Calculated properties

HSE06 run on Cs2KRbIn4O4 (P1) finished: average volume per atom = 26.8 A^3/atom
HSE06 run on CdZnS2 (I-42d) finished: computed band gap E_g = 2.59 eV
HSE06 run on PtAg2Cu3 (Pmmm), Li atom occupying an Ag lattice site (LiAg), 1 out of 12 finished: density of states within about 0.4 eV of the Fermi energy = 0.258 states/eV per atom
r²SCAN+SOC run on SrRuIrGa2 (100) surface (I-4m2), film 8.5 angstroms in thickness finished: density of states within about 0.2 eV of the Fermi energy = 0.700 states/eV per atom
HSE12 run on D024 TiPt3 (P63/mmc), Hf substituting for Pt (site 1 of 2), 1 in 24 finished: density of states within about 0.4 eV of the Fermi energy = 0.246 states/eV per atom
PBEsol run on TaNb3Co8Al4 (Pm-3m) finished: average volume per atom = 12.8 A^3/atom
LDA run on Ti4SnC2P (P-6m2), (11-20) surface, 7.9 Å film finished: density of states within about 0.2 eV of the Fermi energy = 0.481 states/eV per atom
LDA run on HfNb4MoN6 (R3), C atom occupying a N lattice site (CN) (site 1 of 2), 16.7% C-doped finished: density of states within about 0.4 eV of the Fermi energy = 0.299 states/eV per atom
LDA run on VN (I41md), Mn atom occupying a vanadium lattice site (Mn_{V}), 1 out of 18 (remark: doubtful: the moment doesn't fit the electron count, so bands are partly filled on this k-mesh) finished: net spin magnetic moment per cell = 1.617 μ_B, largest local spin magnetic moment μ_spin = 1.135 μ_B
PBEsol run on Co4GaGe3 (R3) finished: a-axis length = 6.433 Å, c-axis length = 7.987 Å
r2SCAN run on CaAg2SnS4 (100) surface (I-42m), film 6.1 angstroms in thickness finished: surface energy σ = 0.66 J m⁻²
r2SCAN run on La3YBi4 (Cmmm) finished: density of states within about 0.4 eV of the Fermi energy = 0.123 states/eV per atom
HSE06 run on Sc2Si3Ge3 (C2/m) finished: formation energy per atom = -0.36 eV/atom
rev-vdW-DF2 run on Pb6Te3Se2S (Pmm2) (remark: doubtful: the gap is so narrow that the bands may be inverted) finished: electron band mass = 0.14 m_e
MACE-MPA-0 (machine-learned potential) run on RuIrCuAl (110) surface (P4mm), film 4.0 angstroms in thickness finished: surface energy σ = 2.02 J m⁻²
PBEsol run on Ag3Cu (P4/nmm), neutral Cu self-interstitial (Cu_{i}), 32-atom host supercell finished: density of states within about 0.4 eV of the Fermi energy = 0.277 states/eV per atom
r2SCAN run on Y4N3 (100) surface (I4/mmm), film 7.3 angstroms in thickness finished: surface energy σ = 1.07 J m⁻²
PBEsol run on YSc2Pd4In (R-3m), Hf atom occupying an Y lattice site (HfY), 1 out of 4 finished: a-axis length = 4.668 Å, c-axis length = 22.82 Å, doped-site bond distance d_avg, averaged over the 8 nearest neighbours = 2.737 Å, lattice volume change on a per-atom basis = -0.837 %
mTASK run on MgMn2O8 (P-3m1) finished: electron band mass = 3.40 m_e
HSE12s+SOC run on MgAg2Cu, (100) surface slab, ~10 Å slab cut parallel to {110} of the tetragonal parent structure, with Pd occupying the outermost Ag sites finished: computed band gap E_g = 0.00 eV
MACE-MPA-0 (machine-learned potential) run on Mg5MnPt6 (Immm), neutral Pt on the Mg site (PtMg) (site 3 of 3), 24-atom simulation cell, with respect to the elemental phases finished: formation enthalpy = 1.31 eV
r2SCAN run on BeZn4Te5 (R3m), Li substituting for Zn (site 3 of 4), 1 in 16 finished: computed maximum bandgap in the neighbourhood of the Fermi energy = 2.043 eV, computed energy separation between the highest filled and lowest empty states = 0.000 eV
MS-PBEl run on Zr2O2TeS (Cm) (remark: doubtful: it includes the strain energy of another functional's geometry) finished: mixing energy relative to ZrOTe and ZrOS in the P63mc structure = 36.73 meV/atom
HSE06 run on In4Ga3AlP8 (Pm), neutral Ga on the P site (GaP) (site 6 of 8), 32-atom host supercell finished: computed maximum bandgap in the neighbourhood of the Fermi energy = 0.684 eV, computed energy separation between the highest filled and lowest empty states = 0.000 eV
WC run on K2PdF3Cl (Amm2), In atom occupying a Pd lattice site (InPd), 1 out of 4 finished: net spin magnetic moment per cell = 1 μ_B, largest local spin magnetic moment μ_spin = 0.697 μ_B
r2SCAN run on LiNbO3-type ZnGeO3 (R3c), As atom occupying a Zn lattice site (AsZn), 1 out of 8 (remark: doubtful) finished: substitutional energy = 4.55 eV
PBEsol run on TaNbWMo (Cmm2), neutral Nb on the Mo site (NbMo), 36-atom simulation cell, with respect to the elemental phases finished: formation enthalpy = 0.12 eV
PET-OMat-S (machine-learned potential) run on Ru2Rh2Co3 (11-20) surface (R3m), film 6.5 angstroms in thickness finished: surface energy σ = 2.39 J m⁻²
N12 run on Ti2TaP (Cmcm) finished: formation energy per atom = -0.95 eV/atom
HSE06 run on PdCo2Ge2 (P4/mbm), (101) surface, 8.8 Å film (remark: doubtful: it includes the strain energy of another functional's geometry) finished: surface energy σ = 0.20 J m⁻²
HSE06 run on TaIrSi (Pnma) finished: density of states within about 0.4 eV of the Fermi energy = 0.178 states/eV per atom
rVV10 run on Ga2S3 (Cmc21) finished: formation energy per atom = -0.71 eV/atom; vs expt.: Ga2S3 (Cc): formation enthalpy -516 kJ/mol, or -1.07 eV/atom (298 K, thermochemical tables)